First-principles data

| Compound | Symmetry | System | Functional | Result | expt. |
|---|---|---|---|---|---|
| W2CoNi | Pmmm | - | PET-OMat-S (machine-learned potential) | Hill-averaged shear modulus G_H 97.12 GPa; modulus of elasticity (Hill average) 258.3 GPa; Poisson's ratio (Voigt–Reuss–Hill average) 0.330; longitudinal sound speed in the polycrystalline material 5.020 km/s; polycrystalline shear wave velocity 2.529 km/s; Debye temperature from elastic wave velocities 356.6 K | - |
| HgMg2Te3 | P3m1 | - | PET-OMat-S (machine-learned potential) | Hill-averaged shear modulus G_H 11.43 GPa; modulus of elasticity (Hill average) 30.85 GPa; elastic modulus C11 54.36 GPa; elastic modulus C12 27.24 GPa; elastic modulus C13 22.57 GPa; elastic modulus C33 53.43 GPa | - |
| BaMg2P2 | P-3m1 | - | PBE | Hill-averaged shear modulus G_H 37.83 GPa; modulus of elasticity (Hill average) 91.10 GPa; elastic modulus C11 97.71 GPa; elastic modulus C12 27.65 GPa; elastic modulus C13 27.17 GPa | - |
| ScSbSe2Te | R3m | - | PBE+D3(BJ) | Hill-averaged shear modulus G_H 27.30 GPa; modulus of elasticity (Hill average) 67.69 GPa; elastic modulus C11 89.07 GPa; elastic modulus C12 24.19 GPa; elastic modulus C13 24.40 GPa | - |
| Ba4TiSnO8 | C2/m | - | rigid-ion Morse (force field) | Hill-averaged shear modulus G_H 46.92 GPa; modulus of elasticity (Hill average) 121.9 GPa; Poisson's ratio (Voigt–Reuss–Hill average) 0.299; longitudinal sound speed in the polycrystalline material 5.091 km/s; polycrystalline shear wave velocity 2.724 km/s; Debye temperature from elastic wave velocities 360.7 K | - |
| TaTi2N3 | R32 | - | PET-OMat-S (machine-learned potential) | Hill-averaged shear modulus G_H 192.2 GPa; modulus of elasticity (Hill average) 468.6 GPa; elastic modulus C11 524.6 GPa; elastic modulus C12 126.6 GPa; elastic modulus C13 130.7 GPa; elastic modulus C33 701.5 GPa | - |
| Pd2Au2In3Sn | Amm2 | - | MACE-MPA-0 (machine-learned potential) | Hill-averaged shear modulus G_H 17.15 GPa; modulus of elasticity (Hill average) 47.59 GPa; Poisson's ratio (Voigt–Reuss–Hill average) 0.387; longitudinal sound speed in the polycrystalline material 2.934 km/s; polycrystalline shear wave velocity 1.258 km/s; Debye temperature from elastic wave velocities 154.7 K | - |
| CaCdSSe | Pmm2 | - | revPBE | Hill-averaged shear modulus G_H 8.16 GPa; modulus of elasticity (Hill average) 22.83 GPa; Poisson's ratio (Voigt–Reuss–Hill average) 0.400; longitudinal sound speed in the polycrystalline material 3.759 km/s; polycrystalline shear wave velocity 1.538 km/s | - |
| PbSi2N4 | I-42d | - | GFN1-xTB (tight binding) | Hill-averaged shear modulus G_H 64.64 GPa; modulus of elasticity (Hill average) 167.3 GPa; elastic modulus C11 201.0 GPa; elastic modulus C12 101.1 GPa; elastic modulus C13 104.2 GPa | - |
| KBiSn2O6 | P4/mmm | - | MACE-MPA-0 (machine-learned potential) | Hill-averaged shear modulus G_H 74.07 GPa; modulus of elasticity (Hill average) 189.3 GPa; elastic modulus C11 245.7 GPa; elastic modulus C12 75.33 GPa; elastic modulus C13 87.51 GPa; elastic modulus C33 289.9 GPa | - |
| zinc-blende zirconium carbide | - | - | PBEsol | Hill-averaged shear modulus G_H 36.06 GPa; modulus of elasticity (Hill average) 100.3 GPa; elastic modulus C11 181.8 GPa; elastic modulus C12 139.2 GPa; elastic modulus C44 51.31 GPa | ZrC (Fm-3m): shear modulus 170 GPa (single crystal), Young's modulus 400 GPa (ceramic, typical value) |
| rock-salt tin telluride | - | - | PET-OMAD-S (machine-learned potential) | Hill-averaged shear modulus G_H 21.67 GPa; modulus of elasticity (Hill average) 55.76 GPa; elastic modulus C11 123.2 GPa; elastic modulus C12 3.70 GPa; elastic modulus C44 9.21 GPa; Poisson's ratio (Voigt–Reuss–Hill average) 0.286 | shear modulus 20.8 GPa (isotropic average of measured elastic constants), Young's modulus 51.2 GPa (ultrasonic pulse echo), C11 112.5 GPa (298 K), C12 7.5 GPa (298 K), C44 11.72 GPa (298 K), Poisson's ratio 0.267 (isotropic average of measured elastic constants) |
| YIn2N3 | Immm | on the lattice of YSc2N3 | MACE-MPA-0 (machine-learned potential) | Hill-averaged shear modulus G_H 107.3 GPa; modulus of elasticity (Hill average) 276.8 GPa | - |
| ordered AlP0.375As0.625 | Amm2 | - | GFN1-xTB (tight binding) | Hill-averaged shear modulus G_H 31.86 GPa; modulus of elasticity (Hill average) 82.79 GPa; Poisson's ratio (Voigt–Reuss–Hill average) 0.299; H_V (empirical estimate) 4.812 GPa; longitudinal sound speed in the polycrystalline material 5.807 km/s; polycrystalline shear wave velocity 3.108 km/s | - |
| ordered In0.75Ga0.25Te0.5Se0.5 | P3m1 | - | PET-OMAD-S+D3(BJ) (machine-learned potential) | Hill-averaged shear modulus G_H 14.59 GPa; modulus of elasticity (Hill average) 38.25 GPa; elastic modulus C11 63.45 GPa; elastic modulus C12 25.30 GPa; elastic modulus C13 18.59 GPa; elastic modulus C33 53.51 GPa | - |
| GdYAs2 | R-3m | - | PET-OMat-S (machine-learned potential) | Hill-averaged shear modulus G_H 44.04 GPa; modulus of elasticity (Hill average) 109.2 GPa; elastic modulus C11 125.1 GPa; elastic modulus C12 35.37 GPa; elastic modulus C13 48.86 GPa; elastic modulus C33 112.5 GPa | - |